DFT results

Task: estimate the r²SCAN result for CaO6Pb2Pt [Cmmm, orthorhombic] (remark: without LO-TO splitting).
Answer: highest phonon wavenumber at q = 0 (without LO–TO splitting) 611 cm-1

Q: What does HSEsol give for CdScZr4 [Cmmm, orthorhombic] (remark: doubtful: it relaxed to a cell whose proportions differ from the given one's by over 8%; without LO-TO splitting)?
A: The highest phonon wavenumber at q = 0 (without LO–TO splitting) is 214 cm-1.

Task: estimate the HSE12 result for η-N2Ti3 (at a pressure of 15 GPa) (remark: without LO-TO splitting).
Answer: highest phonon wavenumber at q = 0 (without LO–TO splitting) 634 cm-1

Q: What does PBEsol give for K3Cu3P2 [R-3m] (remark: without LO-TO splitting)?
A: The highest phonon wavenumber at q = 0 (without LO–TO splitting) is 375 cm-1.

Q: What does PET-MAD-S 1.6+D3(BJ) (machine-learned potential) give for As5Ga6P [P3m1, trigonal] (remark: without LO-TO splitting)?
A: The highest phonon wavenumber at q = 0 (without LO–TO splitting) is 361 cm-1.

Q: What does r²SCAN give for LuMo5 [P4/mmm, tetragonal] (uniaxial [100] strain of +0.5%) (remark: without LO-TO splitting)?
A: The highest phonon wavenumber at q = 0 (without LO–TO splitting) is 264 cm-1.

Task: estimate the PET-OMAD-S (machine-learned potential) result for HfAgSn2 [P4/mmm] (remark: without LO-TO splitting).
Answer: highest phonon wavenumber at q = 0 (without LO–TO splitting) 165 cm-1

Q: What does PET-OMat-S (machine-learned potential) give for Ga6ScZr2 [P6/mmm, hexagonal] (remark: doubtful: it relaxed to a cell whose proportions differ from the given one's by over 8%; without LO-TO splitting)?
A: The highest phonon wavenumber at q = 0 (without LO–TO splitting) is 274 cm-1.

Task: estimate the PBEsol result for AsGa3InN3 [Cm, monoclinic] (remark: without LO-TO splitting).
Answer: highest phonon wavenumber at q = 0 (without LO–TO splitting) 547 cm-1

Q: What does PBEsol give for Ag3As11 [Cm] (remark: without LO-TO splitting)?
A: The highest phonon wavenumber at q = 0 (without LO–TO splitting) is 269 cm-1.

Q: What does PET-OMat-S (machine-learned potential) give for P4TaV2W [Fmm2, orthorhombic] (remark: without LO-TO splitting)?
A: The highest phonon wavenumber at q = 0 (without LO–TO splitting) is 402 cm-1.

Q: What does r²SCAN give for zinc-blende BN ([110], [001] shear strain component = +3%) (remark: without LO-TO splitting)?
A: The highest phonon wavenumber at q = 0 (without LO–TO splitting) is 1084 cm-1.
In the lab, unstrained BN (zinc blende (cubic), F-43m) shows a highest zone-centre phonon of 1056 cm⁻¹ (Raman scattering).

Q: What does HSE06 give for OSc2Ti6 [P-3m1, trigonal] (remark: without LO-TO splitting)?
A: The highest phonon wavenumber at q = 0 (without LO–TO splitting) is 442 cm-1.

Q: What does PET-OMAD-S (machine-learned potential) give for Y2In3Ga3N8 [P3m1] (remark: without LO-TO splitting)?
A: The highest phonon wavenumber at q = 0 (without LO–TO splitting) is 687 cm-1.

Task: estimate the PBEsol result for SrCd2PtPb [I4mm] (on the lattice of SrMg2PtPb) (remark: without LO-TO splitting).
Answer: highest phonon wavenumber at q = 0 (without LO–TO splitting) 146 cm-1

Task: estimate the PET-OMat-S (machine-learned potential) result for AlCaYZn [P4mm, tetragonal] (remark: without LO-TO splitting).
Answer: highest phonon wavenumber at q = 0 (without LO–TO splitting) 215 cm-1

Task: estimate the PBEsol result for Nb6InSn [Pm-3] (remark: without LO-TO splitting).
Answer: highest phonon wavenumber at q = 0 (without LO–TO splitting) 202 cm-1

Q: What does HSE06 give for MnCd3O4 [Pmmm] (remark: not the ground state; without LO-TO splitting)?
A: The highest phonon wavenumber at q = 0 (without LO–TO splitting) is 470 cm-1.

Q: What does GAM give for AsCd2Sb3Sn2 [C2, monoclinic] (remark: without LO-TO splitting)?
A: The highest phonon wavenumber at q = 0 (without LO–TO splitting) is 180 cm-1.

Task: estimate the HSE06 result for Ge2HfTi3 [I4mm, tetragonal] (remark: without LO-TO splitting).
Answer: highest phonon wavenumber at q = 0 (without LO–TO splitting) 350 cm-1

Q: What does r²SCAN give for Cu3O4Sr [Cmmm, orthorhombic] (-1.5% uniaxial deformation along [010], cell otherwise fixed) (remark: without LO-TO splitting)?
A: The highest phonon wavenumber at q = 0 (without LO–TO splitting) is 626 cm-1.

Q: What does HSE06 give for AsSbZn [P3m1, trigonal] (with the lattice vectors of HgSbAs) (remark: without LO-TO splitting)?
A: The highest phonon wavenumber at q = 0 (without LO–TO splitting) is 182 cm-1.

Task: estimate the r²SCAN result for monoclinic InO4V [C2/m, monoclinic] (remark: without LO-TO splitting).
Answer: highest phonon wavenumber at q = 0 (without LO–TO splitting) 975 cm-1
In the lab, InO4V (Cmcm) shows a highest zone-centre phonon of 918 cm⁻¹ (Raman).

Task: estimate the SevenNet-l3i5+D3(BJ) (machine-learned potential) result for Ge2SSe3 [Cm, monoclinic] (remark: doubtful: it relaxed to a cell whose proportions differ from the given one's by over 8%; without LO-TO splitting).
Answer: highest phonon wavenumber at q = 0 (without LO–TO splitting) 389 cm-1